Compound & Symmetry & System & Method & Remark & Result & experimental value \\
\hline
PtSi & #198 & - & GGA-PBE & - & mean density of states in a window of roughly ±0.2 eV centred on EF 0.226 states/eV per atom & - \\
Ge2V2Te5 & #164 & P-3m1 order with 0% unlike pairs & rVV10 & - & maximum site-projected spin moment 2.533 Bohr magnetons; configurational energy relative to the ordered P-3m1 structure containing 29% unlike pairs 33.69 meV per atom & - \\
EuPd2Ge2 & P4/nmm & - & PET-OMat-S (machine-learned potential) & - & volume 20 Å³/atom & - \\
SrAg2 & Imma & +1% biaxial strain in the (001) plane & GGA-PBE & doubtful & ΔE vs. the undeformed cell 0.864 meV per atom & - \\
ReWS2Se2 & #187 & at 4 GPa & SCAN & - & magnetic moment 0.1 Bohr magnetons per atom & - \\
TiZrHfN3 & #156 & -3% biaxial strain in the (0001) plane & MS2 & doubtful: the k-mesh, or the interpolation on it, may be too coarse & mean density of states in a window of roughly ±0.2 eV centred on EF 0.323 states/eV per atom & - \\
BN & F-43m & - & HSE & - & calculated energy gap 5.8 eV & band gap 6.4 eV (zincblende, 300 K) \\
Al3In3Sb3PAs2 & #8 & at 1.5 GPa & GGA-PBEsol & - & volume 27 Å³/atom & - \\
CsRbSn2Br6 & P4/mmm & +2% biaxial strain in the (100) plane & HSE06@PBE & - & calculated minimum direct band gap 1.082 eV & - \\
FeSe & #129 & -1% biaxial strain in the (001) plane & rev-vdW-DF2 & doubtful & mean density of states in a window of roughly ±0.2 eV centred on EF 0.775 states/eV per atom; mean Fermi velocity ⟨vF⟩ 2.451 10⁵ m/s; ΔE vs. the undeformed cell 1.868 meV per atom; average in-plane normal stress (+ tensile, − compressive) -1.530 GPa & - \\
TiZrMg2O6 & #123 & at 5 GPa, started as P4/mmm & GGA-PBEsol & - & calculated minimum direct band gap 1.167 eV & - \\
Si3CGe2 & #156 & -4.5% biaxial strain in the (0001) plane & SevenNet-0 (machine-learned potential) & doubtful: it relaxed to a cell whose proportions differ from the given one's by over 8% & ΔE vs. the undeformed cell 24.86 meV per atom; average in-plane normal stress (+ tensile, − compressive) -4.593 GPa & - \\
MoNbCSi & #160 & - & PET-MAD-S 1.6 (machine-learned potential) & - & formation enthalpy -0.3 eV atom⁻¹ & - \\
Al2SrSi2 & #164 & -3% biaxial strain in the (0001) plane & GGA-PBE & - & volume 22 Å³/atom & - \\
rhombohedral NbKO3 & - & -2% uniaxial strain along [11-20] & GGA-PBEsol & - & cell length a 5.671 angstrom; unit-cell edge length c 6.977 angstrom; ρ 4.687 g/cm^3; average nearest-neighbor distance 2.067 angstrom; shortest Nb nearest-neighbour distance 1.867 angstrom; longest Nb–X distance (X = first-shell neighbor) 2.201 angstrom & unstrained NbKO3 (orthorhombic, Amm2): density 4.617 g/cm³ \\
SrNa2SiS4 & #113 & - & HSE06@PBE & - & calculated energy gap 3.9 eV & SrNa2SiS4 (R3c): band gap 3.87 eV (powder, 295 K, diffuse reflectance) \\